- VTaAl6 (P4/mmm): r2SCAN enthalpy of formation -0.4 eV/atom
- InBiO4 (C2/c): PBEsol volume 13 Å^3/atom
- Cd2Hg3SSeTe3 (Cm): MS-PBEl (remark: doubtful: it includes the strain energy of another functional's geometry) mixing enthalpy with respect to Cm Cd5SSeTe3 and Cm Hg5SSeTe3 -4.358 meV/atom
- As3AlN3P (P3m1): r2SCAN enthalpy of formation 0.2 eV/atom
- In2GeS (I-42d): LDA bulk modulus K 54 GPa
- CoPt7Ge2 (Cm): SevenNet-0 (machine-learned potential) (remark: without LO-TO splitting) highest Γ-point phonon frequency 235 cm-1
- Zr3S2Se4 (P-3m1): HSE06 theoretical lowest direct bandgap 1.504 eV
- AgLa (Pm-3m): HSE03 volume 28 Å^3/atom; vs expt.: volume = 26.58 Å³/atom (diffraction)
- Pt2Rh (P-3m1): HSE12 volume 15 Å^3/atom
- Zn3CdO2S2 (C2): PBEsol polycrystalline longitudinal sound velocity 5.158 km/s, transverse elastic wave velocity in the polycrystal 2.390 km/s, θ_D^el 317.3 K
- LaTi2Ge4 (I4/mmm): PBEsol DOS within ~0.2 eV of E_F 0.465 states/eV per atom, arithmetic mean of the Voigt and Reuss shear moduli 53.70 GPa, VRH-averaged elastic modulus E 137.5 GPa, elastic constant C11 172.6 GPa, elastic constant C12 103.0 GPa, elastic constant C13 48.46 GPa
- MAX-phase Ta2GaC, -2.4% biaxial strain in the (0001) plane: SevenNet-l3i5 (machine-learned potential) volume 14 Å^3/atom
- SnSiGe2 (P3m1): HLE17 theoretical electronic band gap 0.0 eV
- CsKIn2O2 (Cm), +3.6% shear strain between [001] and [010]: HISS theoretical lowest direct bandgap 2.088 eV, strain energy 1.768 meV/atom, shear stress 0.605 GPa
- LaPd3Au2 (P6/mmm), on the lattice of SrPd3Au2: SCAN DOS within ~0.2 eV of E_F 0.377 states/eV per atom
- Cu2CdPbO2Te2 (Fmm2), at 2 GPa: r2SCAN theoretical electronic band gap 0.0 eV